According to HSE06, FeAlF$_{6}$ [#148] has a cell length a of 5.160 Å and a unit cell dimension c of 12.93 Å.
At the N12 level, AgSn [I4/m] shows a density of states within about 0.2 eV of the Fermi energy of 0.374 states/eV per atom.
According to HSE06, an orthorhombic lead dichloride(001) slab (10.0 Å thick film) has an E$_{surf}$ of 0.3 J m-2.
At the r2SCAN level, the Li$_{\mathrm{Zn}}$ defect in Hf$_{2}$Co$_{2}$Pt$_{2}$ZnAl [#115] (1 in every 4 substituted) shows a density of states within about 0.4 eV of the Fermi energy of 0.250 states/eV per atom, a spin polarization P close to the Fermi level of 86.26 %, a total magnetization of the cell of 11 μ_B and a highest spin moment of any atom of 1.497 μ_B.
According to HSE06, the V$_{\mathrm{Se}}^{×}$ defect (site 2 of 3) in TaWSSe$_{3}$ [#187] (calculated in a cell of 36 atoms) has a density of states within about 0.4 eV of the Fermi energy of 0.244 states/eV per atom.
According to MEAM (force field), V$_{2}$Pd$_{3}$ [#63] has a cell volume per atom of 14 Å3/atom.
According to HSE06, a TiTa$_{5}$W$_{6}$(001) slab [#71] (13.6 Å thick film) has an electron work function of 5.0 eV.
According to HSE12, Ti substituting for In in L12 Pt3In [Pm-3m] (1 in 8) has a density of states within about 0.4 eV of the Fermi energy of 0.482 states/eV per atom.
When AgInS2 (R-3m) is measured, the volume is 19.76 Å³/atom (diffraction). According to PET-OMat-S (machine-learned potential), AIS [#31] has a cell volume per atom of 26 Å3/atom.
At the HISS level, VMo2 [Cmcm] shows a density of states within about 0.4 eV of the Fermi energy of 0.470 states/eV per atom.
At the PET-OMat-S (machine-learned potential) level, Mg substituting for Sn in In4Sn [C2/m] (1 in 6) (remark: doubtful: it relaxed to a cell whose proportions differ from the given one's by over 8%) shows an energy of substitution of 0.2 eV.
According to r2SCAN, Zr$_{4}$N$_{5}$ [#87] has a density of states within about 0.2 eV of the Fermi energy of 0.190 states/eV per atom.
According to PBEsol, ordered Sn$_{0.375}$Si$_{0.625}$ [#6] has a calculated energy separation between the highest filled and lowest empty states of 0.168 eV.
At the HSE12s level, the V$_{\mathrm{Hf}}^{×}$ defect (next to 10 Hf and 3 Te) in Hf$_{3}$Te [#1] (calculated in a cell of 32 atoms) shows a density of states within about 0.4 eV of the Fermi energy of 0.566 states/eV per atom.
According to MS0, a MgAg$_{2}$SiS$_{4}$(100) slab [#121] (13.7 Å thick film) (remark: doubtful: it includes the strain energy of another functional's geometry) has an E$_{surf}$ of 0.7 J m-2.
At the PET-OMAD-S (machine-learned potential) level, the (100) surface of Ta4MoC4 [I4/m] (3.5 Å film) shows an E$_{surf}$ of 3.0 J m-2.
At the rVV10 level, the V$_{\mathrm{S}}^{×}$ defect (site 2 of 4) in ordered WSSe$_{0.5}$Te$_{0.5}$ [#156] (calculated in a cell of 36 atoms) shows a calculated energy separation between the highest filled and lowest empty states of 0.000 eV.
At the LDA level, a Ti$_{5}$Se$_{4}$(001) slab [#87] (5.1 Å thick film) shows a density of states within about 0.2 eV of the Fermi energy of 0.951 states/eV per atom.
According to PBEsol, a MgScGa(10-10) slab [#189] (6.0 Å thick film) has a density of states within about 0.2 eV of the Fermi energy of 1.094 states/eV per atom.
According to HSE06, an α-Zr$_{2}$N$_{2}$S(11-20) slab (5.4 Å thick film) has an ionization energy of 4.6 eV.
At the HSE06 level, BaSbAsO$_{6}$ [#149] shows a cell volume per atom of 15 Å3/atom.
According to DD-RSH-CAM, CoN2O2I [Pnma] has a calculated widest band gap in the vicinity of the Fermi level of 3.636 eV and a calculated energy separation between the highest filled and lowest empty states of 3.636 eV.
At the HSE06+D3 level, a freestanding sheet of thiodithiazyl dichloride [#4] (number of layers: 2) (remark: doubtful) shows an ionization energy of 6.6 eV.
According to PBEsol, the (100) surface of HfCoGe2 [P4/nmm] (11.3 Å film) has a density of states within about 0.2 eV of the Fermi energy of 0.532 states/eV per atom.
At the r2SCAN level, the Pt$_{\mathrm{Li}}$ defect (next to 1 As, 3 Li and 2 Sb) in ordered CsLi$_{2}$As$_{0.5}$Sb$_{0.5}$ [#25] (1 in every 16 substituted) shows a cell length a of 4.600 Å, a lattice parameter b of 7.300 Å, a unit cell dimension c of 6.980 Å, an average nearest-neighbor distance at the 6-coordinate dopant site of 2.680 Å and an atomic volume change ΔΩ/Ω$_{0}$ of -0.749 %.
According to HSE06, a Mg$_{4}$YCu$_{2}$(10-11) slab [#166] (4.1 Å thick film) (remark: doubtful: it includes the strain energy of another functional's geometry) has an E$_{surf}$ of 1.0 J m-2.
According to PBEsol, Nb$_{2}$CoAl$_{3}$ [#194] has an E$_{f}$ of -0.5 eV per atom.
At the r2SCAN level, a LuYO$_{4}$(010) slab [#8] (9.1 Å thick film) shows an ionization energy of 4.2 eV.
At the r2SCAN level, the C$_{\mathrm{i}}^{×}$ defect in SrGaSi [#109] (calculated in a cell of 30 atoms) shows a density of states within about 0.4 eV of the Fermi energy of 0.353 states/eV per atom.
According to r2SCAN, the Al$_{\mathrm{Fe}}$ defect (16-fold site) in HfFe$_{5}$ [#216] (1 in every 20 substituted) has an energy of substitution of -0.4 eV.
According to PBEsol, the N$_{\mathrm{S}}$ defect in a sheet of NiSeS (12.5% N substitution) has a density of states within about 0.4 eV of the Fermi energy of 0.539 states/eV per atom.
According to PBEsol, FrNaLiP [#31] has an avg. distance from Li to its 6 NNs of 2.769 Å.